{"compound": "HfMoS3Te", "space_group": "No. 156", "system": "ε_biax = +1% in the (0001) plane", "method": "optB88-vdW", "computed electronic band gap [eV]": 0.00}
{"compound": "TiSi2O6", "space_group": "C222", "method": "DFT-r2SCAN", "formation enthalpy [eV atom⁻¹]": -3.10}
{"compound": "BaSrZr2O6", "space_group": "No. 38", "system": "-1.2% uniaxial strain parallel to [001]", "method": "DFT-HSE06", "computed electronic band gap [eV]": 4.79}
{"compound": "NbSiC2", "space_group": "No. 156", "system": "ε_biax = -0.8% in the (0001) plane", "method": "DFT-PBE", "(0001) out-of-plane strain [%]": 0.526}
{"compound": "ZnTe", "space_group": "F-43m", "system": "+2% biaxial strain in the (111) plane", "method": "PET-OMat-S+D3(BJ) (machine-learned potential)", "strain-induced change in total energy [meV per atom]": 6.291, "direction-averaged in-plane stress σ_ip (positive for tension) [GPa]": 1.815}
{"compound": "fluorite CdF2", "space_group": "No. 225", "measured": "band gap = 8.0 eV (approximate value)", "method": "TASK", "computed electronic band gap [eV]": 5.19}
{"compound": "La6Fe6P17", "space_group": "No. 217", "method": "DFT-PBE", "formation enthalpy [eV atom⁻¹]": -0.78}
{"compound": "PbMgSe2", "space_group": "No. 166", "system": "at a pressure of 1 GPa", "method": "DFT-r2SCAN", "average electron effective mass [mₑ]": 0.27}
{"compound": "Ca2FePO6", "space_group": "No. 36", "method": "DFT-r2SCAN", "computed E_CBM − E_VBM over the mesh k-points only (may exceed the true E_g, taken as 0 if below 0.1 eV) [eV]": 1.08}
{"compound": "In4P2NSb", "space_group": "No. 160", "system": "ε_biax = +0.5% in the (0001) plane", "method": "PET-OMat-S (machine-learned potential)", "strain-induced change in total energy [meV per atom]": 0.405, "direction-averaged in-plane stress σ_ip (positive for tension) [GPa]": 0.489}
{"compound": "Zr6CB5", "space_group": "C2/m", "system": "on the lattice of Zr6CN5", "method": "DFT-PBEsol", "D(E) averaged from about 0.4 eV below to about 0.4 eV above E_F [states/eV per atom]": 0.429}
{"compound": "CV2", "space_group": "No. 164", "system": "ε_biax = +0.75% in the (0001) plane", "measured": "unstrained CV2 (Pbcn): volume = 10.99 Å³/atom (diffraction)", "method": "DFT-PBEsol", "average volume per atom [Å³ per atom]": 10.7}
{"compound": "AlSb", "space_group": "No. 216", "measured": "highest zone-centre phonon = 319 cm⁻¹ (infrared reststrahlen reflectivity)", "method": "DFT-PBE", "remark": "without LO-TO splitting", "highest-frequency Γ mode without LO–TO splitting [cm-1]": 304}
{"compound": "CsCl-type TaMo", "system": "+5.4% shear, axes [001] and [110]", "method": "LDA (VWN)", "D(E) averaged from about 0.2 eV below to about 0.2 eV above E_F [states/eV per atom]": 0.577, "mean magnitude of the group velocity on the Fermi surface [10⁵ m/s]": 8.122}
{"compound": "EuPb3", "space_group": "No. 123", "method": "DFT-PBEsol", "remark": "doubtful", "D(E) averaged from about 0.4 eV below to about 0.4 eV above E_F [states/eV per atom]": 0.991}
{"compound": "NaSbTe2", "space_group": "No. 166", "system": "+3.6% uniaxial strain parallel to [0001]", "method": "DFT-PBEsol", "wavenumber of the lowest-lying optical phonon at the Brillouin zone centre (negative if imaginary) [cm-1]": 84.41}
{"compound": "MnFePtNi5", "space_group": "P4/mmm", "method": "PET-OMat-S (machine-learned potential)", "average volume per atom [Å³ per atom]": 11.8}
{"compound": "Ru7Pt", "space_group": "No. 123", "method": "DFT (LDA)", "net magnetic moment μ [μ_B/atom]": 0.23}
{"compound": "Ti3WIrCu5", "space_group": "No. 38", "system": "at a pressure of 4 GPa", "method": "PET-MAD-S 1.6 (machine-learned potential)", "average volume per atom [Å³ per atom]": 13.4}
{"compound": "Bi2SbS3", "space_group": "P-3m1", "system": "at 1.5 GPa", "method": "DFT-PBE", "computed electronic band gap [eV]": 0.00}
{"compound": "SnSiO4", "space_group": "No. 14", "system": "uniaxially strained by +2% along [100], zero transverse strain", "method": "rigid-ion Morse (force field)", "strain-induced change in total energy [meV per atom]": 5.448, "uniaxial tensile stress (negative in compression) [GPa]": 8.496}
{"compound": "La5Pb3", "space_group": "P63/mcm", "system": "+2.4% biaxial strain in the (0001) plane", "method": "DFT-r2SCAN", "average volume per atom [Å³ per atom]": 36.4}
{"compound": "PdAu2Sn", "space_group": "No. 216", "method": "RPBE", "remark": "doubtful: it includes the strain energy of another functional's geometry", "formation enthalpy [eV atom⁻¹]": -0.17}
{"compound": "MgZnAl4O8", "space_group": "No. 216", "system": "ε_biax = +2.25% in the (001) plane", "method": "DFT-PBE", "computed electronic band gap [eV]": 4.10}